First-principles data

With r2SCAN, we obtain for Sr$_2$ZnPbTe$_4$ (P2/m) a wavenumber of the lowest-lying optical phonon at the Brillouin zone centre (negative if imaginary) of -66.81 cm-1.

With r2SCAN, we obtain for SbAsN$_6$ (R3) (+0.5% uniaxial deformation along [11$\bar{2}$0]) a unit-cell edge length a of 7.043 angstrom, a cell parameter along the c axis of 6.566 angstrom, a mass density of 4.939 g/cm3, a mean nearest-neighbour (NN) spacing of 1.579 angstrom, a minimum distance from Sb to its nearest neighbors of 2.160 angstrom and a maximum first-shell Sb–neighbour separation r$_{max}$ of 2.164 angstrom.

With r2SCAN, we obtain for Li$_5$Ag$_3$ (Cmmm) a wavenumber of the lowest-lying optical phonon at the Brillouin zone centre (negative if imaginary) of 34.22 cm-1.

Calculations on NbPd$_3$ (Fmmm) with PBEsol yield an average volume per atom of 15.0 Å³/atom. Experimentally, NbPd3 (I4/mmm) has a volume of 14.90 Å³/atom (diffraction).

With PET-OMat-S+D3(BJ) (machine-learned potential), we obtain for AuPSe$_4$ (P$\bar{1}$) an enthalpy of formation of 0.02 eV per atom.

With HSE06, we obtain for HfNbTa2Ge2 (Cmcm) (at 10 GPa) a calculated energy band gap of 0.00 eV.

Calculations on Cd$_6$S$_3$Se$_2$Te (P3m1) with r2SCAN+rVV10 yield an average volume per atom of 27.6 Å³/atom.

Calculations on Ga2Al3O8 (C2/m) (-1% biaxial strain in the (010) plane) with HSE06 yield a N(E) within ~0.4 eV of E$_F$ of 0.273 states/eV per atom, a strain-induced change in total energy of 2.202 meV per atom and an average in-plane normal stress (+ tensile, − compressive) of -3.760 GPa.

With HSE06, we obtain for CuAlSn$_2$O$_6$ (R3) (external pressure of 16 GPa) (remark: doubtful) a calculated minimum direct band gap of 1.449 eV.

Calculations on Y$_2$Sb (P4/nmm) with r2SCAN yield a phonon-limited in-plane resistivity ρ$_{ab}$ at 300 K of 36.31 μΩ·cm, a ρ$_{ph}$(300 K) along c of 221.5 μΩ·cm, an e-ph coupling constant of 0.327 and an electronic mean free path ℓ at 300 K of 4.366 nm.

Calculations on La$_2$NiSi$_3$ (Pmm2) (lattice fixed to that of Sr$_2$NiSi$_3$) with PBEsol yield a calculated energy band gap of 0.00 eV.

With HSE06, we obtain for Zn$_3$Cd$_2$S$_2$Te$_3$ (Cm) a maximum zone-centre vibrational frequency of the computational cell of 293.1 cm-1 and an alloy formation enthalpy from the Imm2 parent compounds Cd$_5$S$_2$Te$_3$ and Zn$_5$S$_2$Te$_3$ of 4.179 meV per atom.